Within DFT-PBE, rhombohedral GeSi5C5Sn (space group R3, #146) (+2% equibiaxial strain in (0001), other strain components zero) is found to have a lowest q = 0 optical phonon frequency ν_opt (minus sign if imaginary) of 136.6 cm-1, an average high-frequency dielectric constant of 9.624 and a mean long-wavelength refractive index of 3.102.

Within DFT-PBEsol, t-ZrO2 ((110) biaxial strain, ε = +1.5%) is found to have a V/N of 11.4 Å³ per atom. Experimentally, unstrained ZrO2 (P42/nmc) has a volume of 11.13 Å³/atom (diffraction).

Within SevenNet-l3i5+D3(BJ) (machine-learned potential), Zr3GeO8 (space group I-42m) (-0.5% uniaxial strain along [100]) is found to have a V/N of 11.2 Å³ per atom. Experiment gives unstrained Zr3GeO8 (I-42m) a volume of 10.91 Å³/atom (diffraction).

orthorhombic InBAsSb (space group Pmm2, #25) ((001) biaxial strain, ε = -0.5%) was studied in PBE+D3, where its theoretical bandgap energy equals 0.00 eV.

trigonal Al2PBi (space group P3m1, #156) was studied in DFT-PBEsol, where its mass per unit volume equals 4.756 g cm⁻³, its average distance from each atom to its closest neighbor equals 2.482 Å, its cell length a equals 4.156 Å, its c-axis lattice parameter equals 20.59 Å and its average distance from the Bi site to its 4 nearest neighbors equals 2.667 Å.

AlB2As3 (space group P-6m2) (at 2 GPa) was studied in PBE+D3(BJ), where its ΔV/V_0 equals -4.033 %.

rock salt GaN was studied in revPBE, where its theoretical bandgap energy equals 0.42 eV. As measured, GaN (phase not stated) has a band gap of 3.5 eV (300 K, direct, approximate).

FeCoNi (space group Pmm2) was studied in DFT-PBE, where its net magnetic moment μ equals 1.61 μ_B/atom. Measurements on Fe0.3333Co0.3333Ni0.3333 (alloy, Fm-3m) find a saturation moment per atom of 1.7 μB (5 K, SQUID magnetometry).